{"formula": "ordered Mg₀.₂₅Cd₀.₂₅Zn₀.₅", "sg": "I4/mmm", "case": "on the lattice of MgAuZn2", "xc": "DFT (LDA)", "density of states within about 0.2 eV of the Fermi energy [states/eV per atom]": 0.283, "mean Fermi speed [10⁵ m/s]": 11.60}
{"formula": "CuAl2-type iron digermanide", "case": "-2.4% uniaxial strain along [001], other dimensions held", "xc": "r²SCAN+rVV10", "density of states within about 0.2 eV of the Fermi energy [states/eV per atom]": 0.384, "near-E_F spin polarization [%]": -2.86, "largest local magnetic moment (spin contribution) [Bohr magnetons]": 1.884, "measured": "unstrained FeGe2 (tetragonal Al2Cu type, I4/mcm): ordered moment 1.2 μB (for Fe)"}